DFT results

## GeSb2Se2Te2 in R3m, 2D form, 1 layer
PBEsol results
remark: doubtful
E_vac − E_VBM: 5.74 eV

## Hg4CdS5 (11-20) surface in R3m, 6.2 Å film
MACE-MPA-0 (machine-learned potential) results
γ_surf: 0.23 J/m²

## VTiTa2C4 (010) surface in C2/m, 7.7 Å film
r2SCAN results
work function φ: 3.89 eV

## Mo2ZnCdO8 in P2
PBE results
remark: doubtful: it includes the strain energy of another functional's geometry
formation energy: -1.73 eV/atom

## B1 aluminum nitride
vdW-DF2 results
average volume per atom: 8.9 Å3/atom
experiment: AlN (P63mc): volume = 10.43 Å³/atom (diffraction)

## PtSeTe, sheet
LDA results
electronic density of states near the Fermi level (within about 0.4 eV): 0.256 states/eV per atom

## TiTa2C3 in P-3m1, neutral Ta vacancy (V_Ta), 24-atom cell, from the pure elements
PET-OMAD-S (machine-learned potential) results
formation energy: 5.68 eV

## rutile-type ZrO2 in P42/mnm, (100) surface, 7.4 Å film
r2SCAN results
remark: doubtful: it includes the strain energy of another functional's geometry
γ_surf: 1.36 J/m²
experiment: ZrO2 (amorphous): mean surface energy = 0.5 J/m² (surface in air, drop solution calorimetry)